First-principles data

Formula; Symmetry; Case; Functional; Cell volume per atom [A^3/atom]; lab value
Fe3Zn; #166; -; DFT (PBEsol); 11.5; -
Hf3LiAl2; #123; -; r2SCAN+SOC; 18.9; -
LiO; #131; -; MACE-MPA-0 (machine-learned potential); 11.3; LiO (P63/mmc): volume = 8.47 Å³/atom (diffraction)
CsRb3Sb2F10; #38; -; DFT (PBEsol); 19.8; -
BeZn2HgTe4; P-42m; -; r2SCAN+SOC; 28.5; -
chalcostibite CuSbS2; -; at 2 GPa; DFT (r2SCAN); 20.2; CuSbS2 (Pnma) at ambient pressure: volume = 20.69 Å³/atom (diffraction)
MgHg4SeTe4; #160; -; DFT (r2SCAN); 33.8; -
Ni7Ge; #225; +3.6% biaxial strain in the (001) plane; r2SCAN+rVV10; 11.0; -
Hg3As2I2; C2/m; at 1 GPa; r2SCAN+D3(BJ)+SOC; 29.8; -
RhCu3Al4; #123; -; hybrid DFT (HSE06); 13.2; -
KAgZrF6; #149; -; r2SCAN+rVV10; 17.7; -
Hg3ZnSe4; #160; -; vdW-DF3-opt2; 28.0; -
BeHgZnSe3; #44; -; PET-OMAD-S (machine-learned potential); 22.3; -
MgCN2; #166; +3% uniaxial strain along [0001]; DFT (PBEsol); 11.0; -
Ag3BiSe4; #215; -; DFT (PBEsol); 27.3; -
CoCuCrS4; #16; -; rVV10; 20.1; -
Ruddlesden–Popper K2SrTa2O7; -; -; DFT-LDA; 13.7; volume = 14.42 Å³/atom (diffraction)
MoGeO2; #12; -; rVV10; 12.5; -
GeBiTe2Se; #5; +0.5% biaxial strain in the (001) plane; PET-OMat-S+D3(BJ) (machine-learned potential); 31.0; -
CsKLi4AsP; Pmm2; -; DFT (PBEsol); 23.8; -
Li2BaSnO4; #121; -; r2SCAN+D3(BJ); 13.8; -
NbW2B6; #166; -; DFT (r2SCAN); 8.9; -
HfCuRhIn; #216; -; hybrid DFT (HSE06); 16.6; -
CdIn2Te4; #87; -; PET-OMAD-S (machine-learned potential); 33.6; CdIn2Te4 (I-4): volume = 34.10 Å³/atom (diffraction)